We ran PET-MAD-S 1.6 (machine-learned potential) on Pb4S2SeTe [P4mm] and found that its E_f is -0.62 eV per atom.

We ran r2SCAN on PbHgSSe [P3m1] and found that its a-axis length is 4.289 Å, its c-axis length is 7.176 Å, its ρ is 7.535 g/cm3 and its ⟨d_NN⟩ is 2.641 Å.

When SrAl4O7 (strontium dialuminate) [C2/c] is calculated with DD-r2SCANH, the calculated band-gap energy is 7.75 eV. In the lab, SrAl4O7 (C2/c) shows an optical gap of 5.11 eV (powder, doped with 15% Dy3+, combustion synthesis, UV absorption).

We ran evGW0@r2SCAN on RbSnInBr6 [P312] and found that its calculated band-gap energy is 4.03 eV.

We ran LDA on In2AlGaSe4 [Cm] and found that its orientationally averaged effective hole mass (harmonic average) is 0.424 m₀.

When RbK2AgO2 [I4/mmm] is calculated with HSE06, the calculated smallest direct gap is 2.856 eV and the orientationally averaged effective hole mass (harmonic average) is 2.188 m₀.

When BaSrBiTaO6 [Cm] is calculated with HSE06, the lowest optical phonon frequency at Γ (imaginary shown as negative) is -25.18 cm⁻¹.

We ran GW (G0W0 from r2SCAN) on Sr2ZnO3 [Immm] (lattice fixed to that of Ca2ZnO3) and found that its calculated band-gap energy is 4.91 eV.

When Cu2ZnBr4 [P-42m] (at 3 gigapascals) is calculated with LDA, the calculated band-gap energy is 1.05 eV.

When Mg2SO [Cmmm] (+1.8% shear deformation between [010] and [100]) is calculated with r2SCAN+D3(BJ)-ATM, the lowest optical phonon frequency at Γ (imaginary shown as negative) is 59.28 cm⁻¹, the orientationally averaged electronic relative permittivity ε_r,∞ is 3.424 and the n_∞ (orientational average) is 1.850.

We ran r2SCAN on half-Heusler LuPdBi and found that its cell volume per atom is 24.1 Å³/atom.

When MgNbPt2 [P4/mmm] is calculated with PET-OMat-S (machine-learned potential), the lowest optical phonon frequency at Γ (imaginary shown as negative) is 86.96 cm⁻¹.

We ran HSE06 on InGaS2 [P2_1/m] and found that its shortest Ga–neighbor distance in the first coordination shell is 2.190 Å and its longest Ga–X distance (X = first-shell neighbor) is 2.368 Å.

When HgCd2S2Se [Imm2] is calculated with MS-PBEl, the E_f is -0.43 eV per atom.

We ran PBEsol on Ta2Ni4Al5Ge [I4/mmm] and found that its E_f is -0.46 eV per atom.

We ran PET-OMAD-S (machine-learned potential) on Y3GaSe2 [Immm] (under biaxial strain of +1% in the (001) plane) (remark: without LO-TO splitting) and found that its top zone-centre optical mode is 202 cm⁻¹.

We ran PBEsol on SrLaAg2Ge2 [P-3m1] and found that its basal-plane resistivity scaling figure of merit (ρ_0λ) is 21.19 10⁻¹⁶ Ω m², its ρ × λ parallel to the c axis is 22.60 10⁻¹⁶ Ω m², its Poisson's ratio ν_H in the Hill approximation is 0.286, its polycrystalline longitudinal elastic wave velocity v_l is 3.809 km s⁻¹, its transverse sound velocity v_t of the polycrystalline aggregate is 2.086 km s⁻¹ and its Debye characteristic temperature from elastic data is 240.6 K.

We ran PET-OMat-S (machine-learned potential) on Nb4AsP3 [C2] (under biaxial strain of +0.75% in the (001) plane) and found that its E_strained − E_unstrained is 2.258 meV/atom and its average of the two in-plane principal stresses (tension taken as positive) is 2.861 GPa.

We ran PBEsol+D3(BJ) on TlCl2Br [Cm] (at 1.5 GPa) and found that its cell volume per atom is 25.7 Å³/atom.

When BaMgAg [I4/mmm] is calculated with rSCAN, the calculated band-gap energy is 0.00 eV.

We ran PBEsol on YNiAg [Cmcm] and found that its lowest optical phonon frequency at Γ (imaginary shown as negative) is 92.91 cm⁻¹, its dimensionless electron–phonon coupling λ_el-ph is 0.279 and its electronic mean free path at room temperature is 6.931 nm.

We ran HSE06 on VRu2Zn [Fm-3m] (at 10 gigapascals) and found that its cell volume per atom is 12.7 Å³/atom.

When AlB2 [P6/mmm] (-1.2% uniaxial strain along [11-20]) is calculated with MACE-MPA-0 (machine-learned potential) (remark: without LO-TO splitting), the top zone-centre optical mode is 658 cm⁻¹. When unstrained AlB2 (hexagonal AlB2-type, P6/mmm) is measured, the highest zone-centre phonon is 980 cm⁻¹ (Raman scattering).

We ran PBEsol on TaIrCuAl [F-43m] and found that its incompressibility is 225 GPa.

When CoNiAgIr [Pmm2] (+0.5% [010] uniaxial strain) is calculated with PBEsol, the cell volume per atom is 13.2 Å³/atom.

We ran CHGNet 0.3.0 (machine-learned potential) on KCuCl2 [I-42d] (-0.75% biaxial strain in the (001) plane) and found that its cell volume per atom is 24.7 Å³/atom.

We ran MACE-MPA-0 (machine-learned potential) on TiHfMoSi6 [P2] and found that its incompressibility is 193 GPa.

When Y4AlGa3O12 [P-1] is calculated with HISS, the CBM effective mass is 0.50 m₀.

When V2MoO8 [Cmm2] (-1% [100] uniaxial strain) is calculated with vdW-DF-cx, the calculated band-gap energy is 1.00 eV.

When LiNi2IO6 [R3] is calculated with r2SCAN, the CBM effective mass is 0.60 m₀.

We ran r2SCAN on CsRbLi2I4 [Imm2] and found that its longest Cs–X distance (X = first-shell neighbor) is 4.802 Å.

When La3Tl2Ga [P-3m1] is calculated with PET-MAD-S 1.6 (machine-learned potential), the cell volume per atom is 29.8 Å³/atom.